At the DFT-PBEsol level, a (001) film of Sc2InN3 (about 10 Å thick ({110} on the underlying cubic axes)) shows a CBM depth below vacuum of 3.08 eV.
At the DFT-PBE level, the (110) surface of chalcopyrite MgSiAs2 (I-42d) (6.3 Å film) shows a calculated lowest direct bandgap of 0.388 eV. In the lab, bulk MgSiAs2 (I-42d) shows a band gap of 1.83 eV.
According to PBE+D3(BJ), Si$_{\mathrm{N}}$ in BN (#36) ((11$\bar{2}$0)-oriented, in-plane biaxial strain of +1.6%, 1 of 16 sites doped) has a calculated widest gap in the density of states around E$_{F}$ of 2.858 eV and a calculated energy separation between the highest filled and lowest empty states of 0.083 eV. Experiment gives undoped BN (hexagonal, P63/mmc) a band gap of 5.95 eV (single crystal, direct).
At the DFT-PBE level, BaCo2AsPO8 (R3) shows a magnetic moment per atom of 0.46 μ_B/atom.
At the rSCAN level, S$_{\mathrm{As}}$ (site 1 of 2) in Ga$_{6}$P$_{3}$As$_{2}$Sb (#156) (substitution level 1/6) shows a calculated energy separation between the highest filled and lowest empty states of 0.000 eV.
According to DFT-PBE, Sn substituting for Bi in Bi2Ti4O11 (C2/m) (1 in 4) has a net spin magnetization integrated over the cell of 1 Bohr magnetons.
According to PET-MAD-S 1.6 (machine-learned potential), W5Ge2Si8 (I4mm) has a single-crystal elastic constant C44 of 175.8 GPa and a ν$_{VRH}$ of 0.163.
At the r2SCAN+rVV10 level, Bi$_{\mathrm{Zr}}$ (3-fold site) in ZrWN$_{2}$ (#174) (with 11.1% bismuth) shows a density of electronic states g(E) within roughly 0.4 eV on either side of the Fermi level of 0.152 states/eV per atom.
According to DFT (LDA), SnSi$_{2}$CGe$_{2}$(100) (#44) (7.2 Å thick film) has a workfunction of 4.87 eV.
At the DFT-PBE level, PdInSn (#156) shows an E$_{form}$ of -0.26 eV per atom.
According to PET-MAD-S 1.6+D3(BJ) (machine-learned potential), Janus SnSSe (#156) has a volume per atom of 24.4 Å^3/atom.
According to DFT-PBE, K$_{\mathrm{Sr}}$ in Sr$_{2}$LaFeO$_{6}$ (#148) (substitution level 1/6) has a substitutional energy of 3.93 eV.
At the DFT-PBEsol level, an atomically thin sheet of Ga$_{6}$Te$_{3}$Se$_{2}$S (remark: doubtful: it includes the strain energy of another functional's geometry) shows a ΔE$_{mix}$ vs. isostructural 2D Ga$_{2}$TeSe and 2D Ga$_{2}$TeS of -1.795 meV atom⁻¹.
At the DFT-PBEsol level, In$_{5}$AlN$_{6}$(10$\bar{1}$0) (#157) (10.4 Å thick film) shows a CBM depth below vacuum of 4.79 eV.
According to rev-vdW-DF2, Te$_{5}$Se$_{3}$ (#139) (remark: doubtful: the cell and its end members may not have kept one structure) has an alloy formation energy referenced to the Cmmm phases of tellurium and selenium of -26.83 meV atom⁻¹.
At the LDA (VWN) level, LaAu$_{2}$(10$\bar{1}$1) (#191) (5.4 Å thick film) (remark: doubtful: it includes the strain energy of another functional's geometry) shows a γ$_{surf}$ of 0.94 J m-2.
At the DFT-PBE level, InGaAl2O6 (Cm) (remark: doubtful: it includes the strain energy of another functional's geometry) shows a ΔE$_{mix}$ vs. C2/m GaAlO$_{3}$ and C2/m InAlO$_{3}$ of 48.27 meV atom⁻¹.
At the HSE06@PBE level, an atomically thin sheet of ordered Hf$_{0.5}$Zr$_{0.5}$S$_{2}$ (#12) (number of layers: 3) shows a calculated electronic band gap of 1.93 eV.
At the HSE06@PBE level, neutral V$_{\mathrm{O}}$ (site 5 of 7) in NaBH$_{8}$O$_{7}$ (#2) (calculated in a cell of 34 atoms) shows a calculated widest gap in the density of states around E$_{F}$ of 6.338 eV and a calculated energy separation between the highest filled and lowest empty states of 6.338 eV.
According to DFT-PBEsol, Sc4InN5 (C2/m) has a bulk elastic modulus of 205 GPa.
At the rev-vdW-DF2 level, a sheet of GeC (P63/mmc) (2 layers) shows a mean nearest-neighbour (NN) spacing of 1.862 angstrom, a vertical height h between the lowest and highest atoms of 3.635 angstrom and an avg. interlayer spacing of 3.612 angstrom.
At the PW91 level, WCoSi (#62) (remark: doubtful: it includes the strain energy of another functional's geometry) shows an E$_{form}$ of -0.37 eV per atom.
According to DFT-PBE, Cs$_{3}$V$_{2}$CrF$_{12}$ (#38) (remark: doubtful: it includes the strain energy of another functional's geometry) has an E$_{form}$ of -3.10 eV per atom.
At the PBEsol0 level, Ag$_{3}$In$_{2}$BiO$_{6}$(010) (#12) (5.1 Å thick film) shows an ionization energy of 5.73 eV.
According to DFT-PBE, a sheet of WMoTe3S has a ΔE$_{mix}$ vs. isostructural 2D WMoTe$_{4}$ and 2D WMoS$_{4}$ of -18.40 meV atom⁻¹.
At the DFT-PBE level, NaMo$_{3}$Se$_{3}$ (#176) shows an E$_{form}$ of -0.65 eV per atom.
At the DFT-PBE level, neutral Sb$_{\mathrm{S}}$ (next to 2 Bi and 1 Sb) in a sheet of BiSb$_{3}$S$_{3}$Te$_{3}$ (calculated in a cell of 20 atoms) shows a vertical height h between the lowest and highest atoms of 7.614 angstrom, an average outward relaxation of the first-neighbor shell around the defect of -0.083 angstrom and a maximum change in position of a host atom of 0.438 angstrom.
According to HSE06+D3(BJ)-ATM, Ga$_{\mathrm{Ti}}$ in TiSi$_{2}$O$_{6}$ (#5) (substitution level 1/4) has a calculated widest gap in the density of states around E$_{F}$ of 5.508 eV, a calculated energy separation between the highest filled and lowest empty states of 0.000 eV, a net spin magnetization integrated over the cell of 1 Bohr magnetons and a maximum atom-resolved spin moment of 0.161 Bohr magnetons.
According to DFT-PBEsol, neutral V$_{\mathrm{Nb}}$ in TiNbCN (#160) (calculated in a cell of 28 atoms) has an average outward relaxation of the first-neighbor shell around the defect of 0.036 angstrom and a maximum change in position of a host atom of 0.130 angstrom.
According to DFT-PBE, WPb$_{2}$(0001) (#180) (5.1 Å thick film) has a workfunction of 3.81 eV.
According to PBEsol+D3(BJ), wurtzite AlN(10$\bar{1}$0) (13.5 Å thick film) has a calculated lowest direct bandgap of 2.807 eV. Measurements on bulk AlN (wurtzite, P63mc) find a band gap of 6.2 eV (300 K, direct).
At the PBE+D3(BJ) level, an atomically thin sheet of Hf$_{3}$ZrSSe$_{7}$ (#8) (1 monolayer) shows an energy of cleavage of 0.44 J m-2.